| crystal | space group | case | theory | lattice thermal conductivity in its best direction at 300 K by the Boltzmann equation in HSE06 [W/(m K)] | mean lattice thermal conductivity with one isotope of each element at 300 K by the Boltzmann equation in HSE06 [W/(m K)] | share of the heat-carrying phonons' scattering that is by four-phonon collisions at 300 K by the Boltzmann equation in HSE06 [%] | free path beyond which half of the heat is carried at 300 K by the Boltzmann equation in HSE06 [nm] | lattice thermal conductivity along a at 300 K by the Boltzmann equation in HSE06 [W/(m K)] | lattice thermal conductivity along b at 300 K by the Boltzmann equation in HSE06 [W/(m K)] | experiment |
|---|---|---|---|---|---|---|---|---|---|---|
| MoSc2O6 | P321 | temperature: 300 | hybrid DFT (HSE06) | 2.77 | 2.71 | 9.2 | 24.1 | 2.77 | 2.77 | - |
| orthorhombic ZnAs | - | temperature: 300 | hybrid DFT (HSE06) | 3.45 | 3.21 | 9.2 | 82.4 | 2.86 | 3.28 | thermal conductivity = 2 W/(m K) (295 K, total conductivity measured at 2-400 K) |